| Formula | Symmetry | System | Method | Remark | Result | experimental value |
|---|---|---|---|---|---|---|
| Pt₃S₂Se₃Te | #8 | - | rVV10 | - | V/N 21.8 Å^3/atom | - |
| LaMnSi | #129 | - | rVV10 | - | min. optical phonon freq. at Γ (imag. as negative) 86.16 cm^-1 | - |
| AlCo₂Ge | #123 | on the lattice of Co2AlSi | GAM | - | D(E) averaged from about 0.2 eV below to about 0.2 eV above EF 0.314 states/eV per atom; Fermi velocity averaged over the Fermi surface 5.395 10⁵ m/s; near-EF spin polarization 38.57 %; maximum local spin moment 0.654 Bohr magnetons | - |
| ordered Mg₀.₈Zn₀.₂S₀.₂Se₀.₂Te₀.₆ | #8 | - | r2SCAN+D4 | - | V/N 28.5 Å^3/atom | - |
| Zr3AlC | Pm-3m | - | HSE06 hybrid DFT | - | formation energy from the elements -0.64 eV/atom | - |
| ordered PbS₀.₆Se₀.₄ | #12 | - | DFT (PBEsol) | without LO-TO splitting | highest Γ-point phonon frequency 203 cm^-1 | - |
| PdSnY₂ | #38 | - | r2SCAN meta-GGA | - | λe-ph 0.314; 300 K electron mean free path 5.155 nm | - |
| ordered Ga₀.₆₂₅Al₀.₃₇₅Sb₀.₅As₀.₅ | #38 | - | r2SCAN meta-GGA | - | effective mass of electrons 0.07 m0 | - |
| Al₂CuNiPt₂Ti₂ | #115 | - | HSEsol | - | B0 197 GPa | - |
| ordered Rb₀.₅Cs₀.₅ISe₃ | #6 | - | PBE0 | doubtful | calculated band gap 1.47 eV | - |
| MgPbSSe | #12 | - | GLLB-SC | - | directionally averaged hole effective mass (harmonic mean) 0.677 m0 | - |
| Au3Ni2In | P-6m2 | - | PET-OMat-S (machine-learned potential) | - | B0 125 GPa | - |
| Cd₄PbS₄Se | #160 | on the lattice of Cd4HgS4Se | r2SCAN meta-GGA | - | min. optical phonon freq. at Γ (imag. as negative) -29.53 cm^-1 | - |
| hexagonal Al₄C₄Si | - | -0.75% biaxial strain in the (0001) plane | HSE06 hybrid DFT | - | calculated band gap 1.92 eV | unstrained Al4C4Si (hexagonal, P63mc): band gap 2.4 eV (single crystal, UV-Vis-NIR transmittance) |
| Cu₂GaPt | #123 | - | r2SCAN meta-GGA | - | calculated density 12.39 g/cm^3; ⟨dNN⟩ 2.618 Å; length of lattice vector a 3.703 Å; unit-cell parameter c 3.831 Å; average Pt-site bond length (12 nearest neighbors) 2.649 Å | - |
| GeNiZr₂ | #11 | - | DFT (PBEsol) | without LO-TO splitting | highest Γ-point phonon frequency 250 cm^-1 | - |